Calculated properties

crystal  space group  method  volume [Å³ per atom]  lab value
BaNi4As2  Cmmm  r²SCAN  17.1  -
NbPd4Au  C2/m  r²SCAN  15.6  -
PuHI2  R3m  r2SCAN+rVV10  27.8  -
PdPtCu2  P4/mmm  r²SCAN  13.3  -
AlSe  C2/m  r2SCAN+rVV10  26.2  -
La2MnAl3  R-3m  r²SCAN  22.4  -
SrPd3Al2  P6/mmm  r²SCAN  18.5  -
CsYP2Se4S3  C2  r2SCAN+rVV10  28.7  -
Na2Cu2ZrSe4  C2/m  r²SCAN  20.9  -
RbFeNbTe3  P21/m  r2SCAN+rVV10  29.0  -
LaNb2Os2  I4/mmm  r²SCAN  21.1  -
Ba3In2(HPO3)6  R-3  r²SCAN  14.2  volume = 13.95 Å³/atom (293 K, diffraction)